Simulation summary

ScSbSeTe2 (space group R3m), sheet, 3 layers / rVV10 / cleavage energy: 0.49 J/m²
AgIn (space group C2/m), (100) surface, 9.8 Å film / PBE (remark: doubtful) / density of states within about 0.2 eV of the Fermi energy: 0.385 states/eV per atom
AsI₃ (space group P3̄1m) / PET-OMat-S+D3(BJ) (machine-learned potential) / volume per atom: 37.0 Å³/atom; vs measured: AsI3 (R-3): volume 40.19 Å³/atom (diffraction)
Na₃Ag₂F₅ (space group Immm) / SevenNet-0 (machine-learned potential) / lowest zone-center optical phonon frequency (negative if imaginary): 51.36 cm^-1